According to HSE06, ZnWO4 [P2/c] (+1% uniaxial strain along [001]) has a cell parameter a of 4.689 angstrom, a unit-cell edge length b of 5.722 angstrom, a unit-cell parameter c of 4.979 angstrom, a density of 7.787 g/cm^3, a mean distance to the closest neighbouring atom of 1.872 angstrom and a shortest bond length from O to its first coordination sphere of 1.787 angstrom. As measured, ZnWO4 (P2/c) has a = 4.698, b = 5.722, c = 4.928 Å (powder XRD, on the paper's own axes). As measured, unstrained ZnWO4 (P2/c) has a density of 7.8 g/cm³ (experimental density). At the SCAN level, Ga3PO7 [R3m] shows a theoretical E_g (direct) of 4.054 eV. According to r2SCAN, Ti3TaC3 [Cmcm] (-0.8% biaxial strain in the (010) plane) has a longest center-to-vertex distance in the Ta coordination polyhedron of 2.163 angstrom and a strain perpendicular to the (010) plane of 0.514 %. At the HSE06+D3(BJ) level, CH₇N₇O₄ [Pc] (at 4 GPa) shows a theoretical band-gap energy of 3.32 eV. At the HSE06+D3(BJ) level, C₁₃H₁₀N₄O₅ [C2] (at 1.5 GPa) (remark: doubtful) shows an electron effective mass of 2.75 m0. At the vdW-DF2 level, 1T-HfSe2 [P-3m1] shows an average volume per atom of 28.1 A^3/atom. According to r2SCAN, Ti3Fe2Pd [P4/mmm] (+2% biaxial strain in the (001) plane) has a theoretical band-gap energy of 0.00 eV. At the r2SCAN level, Pb₄SSeTe₂ [P2/m] shows an average volume per atom of 31.3 A^3/atom. At the MS1 level, BGa₂InP₄ [P4̄m2] shows a theoretical E_g (direct) of 0.950 eV. At the r2SCAN level, CuFeP₂Sr₂ [P6̄m2] (remark: not the ground state) shows a density of 4.634 g/cm^3, a mean distance to the closest neighbouring atom of 2.633 angstrom, a cell parameter a of 4.088 angstrom, a unit-cell parameter c of 8.829 angstrom and a ⟨d⟩ from the Fe site to its 3 NNs of 2.360 angstrom. At the r2SCAN level, Fe₃O₈SbZn₂ [R3̄m] shows a density of 5.776 g/cm^3, a mean distance to the closest neighbouring atom of 1.997 angstrom, a cell parameter a of 5.966 angstrom, a unit-cell parameter c of 15.34 angstrom and a ⟨d⟩ from the Fe site to its 6 NNs of 2.093 angstrom. According to LDA, GeInLi [F4̄3m] (on the lattice of LiInSn) has a DOS near E_F (about ±0.2 eV) of 0.111 states/eV per atom. At the SevenNet-0 (machine-learned potential) level, Cu₃MoNi₃Ru [Aem2] shows a G_H of 49.77 GPa, a Young's modulus E in the Hill approximation of 137.8 GPa, a max. Γ phonon freq. (computed cell) of 278.6 cm^-1, a ΔE relative to the Pmm2 configuration of -0.049 meV/atom, a ν_H of 0.384 and a longitudinal acoustic velocity (polycrystalline average) of 5.281 km s⁻¹. At the optB86b-vdW level, NS₂ [P4₂nm] (at 8 GPa) shows a theoretical E_g (direct) of 1.068 eV. According to HSE06, GeNb₄Si₃W₂ [Cm] (remark: doubtful: it includes the strain energy of another functional's geometry) has an E_form of -0.50 eV/atom. According to PBEsol, CoNb₄NiW₂ [R3̄m] (-1% biaxial strain in the (0001) plane) has a DOS near E_F (about ±0.2 eV) of 0.877 states/eV per atom, a spin polarization around the Fermi energy of 17.80 %, a maximum atom-resolved spin moment of 0.965 Bohr magnetons, a ΔE vs. the undeformed cell of 3.846 meV/atom and an average in-plane stress (σ_xx + σ_yy)/2 (tensile > 0) of -3.643 GPa. According to r2SCAN, NbS [P6̄m2] has a cell parameter a of 3.301 angstrom, a unit-cell parameter c of 3.313 angstrom, a density of 6.639 g/cm^3, a mean distance to the closest neighbouring atom of 2.525 angstrom, a shortest bond length from S to its first coordination sphere of 2.525 angstrom and a longest center-to-vertex distance in the S coordination polyhedron of 2.525 angstrom. Measurements on it find a = 3.32, c = 3.23 Å (WC type, S-poor, in equilibrium with Nb, X-ray powder diffraction). According to EAM (force field), Co₄CuNi₂Pt [P4mm] has a G_H of 61.95 GPa, a Young's modulus E in the Hill approximation of 166.0 GPa, a single-crystal elastic constant C11 of 269.2 GPa, a single-crystal elastic constant C12 of 97.39 GPa, a single-crystal elastic constant C13 of 153.5 GPa and a single-crystal elastic constant C33 of 204.7 GPa. According to r2SCAN, C₂HfTa [R3̄m] (-3% biaxial strain in the (10-10) plane) has a strain perpendicular to the (101̄0) plane of 1.726 %. According to PBEsol, Co₃Hf₂Ni₄ [C2/m] (-2.4% biaxial strain in the (010) plane, other dimensions held) has a net spin moment of 0.28 μB/atom. At the evGW0@PBEsol level, BrI₃La₂O₄Y₂ [I4mm] shows a theoretical E_g (direct) of 5.639 eV. At the PBEsol level, AlK₂O₆Ta [Fm3̄m] (-4.5% uniaxial strain along [001], other dimensions held) shows a theoretical band-gap energy of 0.00 eV. At the MACE-MPA-0 (machine-learned potential) level, Cd5S2Se2Te [P1] (Cm order with 58% unlike pairs) shows an average volume per atom of 23.7 A^3/atom. At the HSE06 level, Ba₃OS₄Si [R3m] (at 1 GPa) shows a theoretical band-gap energy of 3.89 eV.